Simulation summary

Within PET-OMAD-S (machine-learned potential), ordered In0.5Al0.5Bi(110) (I-42d, tetragonal) (9.3 Å thick film) is found to have a surface energy of 0.35 J/m².
MnAgIn2Se4 (I-42m, tetragonal) was studied in r2SCAN, where its density of states within about 0.4 eV of the Fermi level equals 0.310 states/eV per atom, its spin polarisation near the Fermi level equals -28.43 % and its largest spin moment on one atom equals 4.368 μB.
Within HISS, P substituting for N in SrTaNO2 (P4mm) (1 in 6) is found to have a calculated widest gap near the Fermi level of 3.041 eV and a calculated gap between filled and empty levels of 3.041 eV. As measured, undoped SrTaNO2 (tetragonal perovskite, I4/mcm) has a band gap of 2.1 eV (powder, diffuse reflectance).
GaAl2BP4(11-20) (P3m1, trigonal) (9.2 Å thick film) was studied in PBEsol, where its ionization energy equals 5.16 eV.
A substitutional nickel impurity at the iron site (site 4 of 4) in Fe13Co2Pt (P4/mmm, tetragonal) (x_Ni = 7.69%) was studied in r2SCAN, where its lattice constant a equals 5.749 Å, its lattice constant c equals 5.769 Å, its mean distance from the doped site to its 8 nearest neighbours equals 2.514 Å and its change in volume per atom equals 0.077 %.
Within r2SCAN, Mn3Ga2Al(100) (Cmmm, orthorhombic) (7.6 Å thick film) (remark: doubtful) is found to have a density of states within about 0.2 eV of the Fermi level of 0.567 states/eV per atom and a spin polarisation near the Fermi level of -26.28 %.
Within r²SCAN+rVV10, a neutral Hf vacancy in Tl2PbHfSe4 (C2/c) (32-atom cell, from the pure elements) (remark: doubtful: it includes the strain energy of another functional's geometry) is found to have a formation energy of 6.93 eV.
Within HSE06, a substitutional gold impurity at the zinc site (site 3 of 5) in ordered BeZnS1.6Te0.4 (Cm, monoclinic) (1/10 substitution) (remark: doubtful) is found to have a net spin moment of the cell of 0.000 μB and a largest spin moment on one atom of 0.197 μB.
Within PBE0, Sc4P2SbAsO16 (Immm, orthorhombic) is found to have a calculated band gap of 3.54 eV.
The (010) surface of CrCo2 (Cmcm) (12.8 Å film) was studied in r2SCAN (remark: doubtful), where its surface energy equals 2.32 J/m².
Within HSE06, the (100) surface of Ga3Al2As2Sb3 (I-4m2) (6.3 Å film) (remark: doubtful: the cells may differ in a second way, such as a distortion that only some of them made, so their differences needn't come from the stated change) is found to have a distance between the film's outermost nuclei of 4.876 Å.
SrAuAg2 (R3m, rhombohedral) was studied in MS0 (remark: doubtful: it includes the strain energy of another functional's geometry), where its formation energy equals -0.37 eV per atom.
Within HSE06, the (001) surface of Au3Ag2In (P2/m) (6.4 Å film) is found to have a calculated band gap of 0.00 eV.
A substitutional lead impurity at the silver site in AgNiTe2 (R-3m, rhombohedral) (1/7 substitution) was studied in r2SCAN (remark: doubtful), where its substitution energy equals 0.04 eV.
Within BEEF-vdW, La2MnPt4Si3 (P-4m2, tetragonal) (remark: not the ground state) is found to have a density of states within about 0.4 eV of the Fermi level of 0.644 states/eV per atom, a spin polarisation near the Fermi level of -8.31 % and a largest spin moment on one atom of 3.635 μB.
A 2D slab of ordered GeSe0.5Te0.5 (Pmc21, orthorhombic) (3 layers thick) was studied in HSE06 (remark: doubtful: the cells may differ in a second way, such as a distortion that only some of them made, so their differences needn't come from the stated change), where its ionization energy equals 4.15 eV.
Within EAM (force field), AuAg4Al(010) (Cmmm, orthorhombic) (18.8 Å thick film) is found to have a surface energy of 0.87 J/m².
Within rVV10, the (100) surface of CuMoO4-III (P-1) (13.9 Å film) (remark: not the ground state) is found to have a largest spin moment on one atom of 0.595 μB.
The (010) surface of Cd2Hg2ZnS5 (Cm) (8.1 Å film) was studied in optB88-vdW, where its ionization energy equals 5.89 eV.
Within r2SCAN, LaY2AlC (P2/m, monoclinic) is found to have a lattice constant a of 4.934 Å, a lattice constant b of 4.933 Å and a lattice constant c of 5.168 Å.
A 2D slab of BiSbTe3 (Pmn21, orthorhombic) (layer count 1) was studied in HISS, where its calculated smallest direct gap equals 1.517 eV and its hole mass (harmonic mean over directions) equals 0.772 m_e.
Within PBEsol+DMFT, MnFe3Co2(100) (Cmmm, orthorhombic) (7.9 Å thick film) is found to have a largest lasting moment of a d shell in the paramagnet of 3.799 μB and a largest instantaneous moment of a d shell of 3.907 μB.
Within HSE06, magnesium germanium nitride (MgGeN2) (P21/c, monoclinic) is found to have a shortest distance between two atoms of 1.855 Å.
LaRhSn2(001) (Cmcm, orthorhombic) (6.9 Å thick film) was studied in HSE06, where its density of states within about 0.2 eV of the Fermi level equals 0.517 states/eV per atom.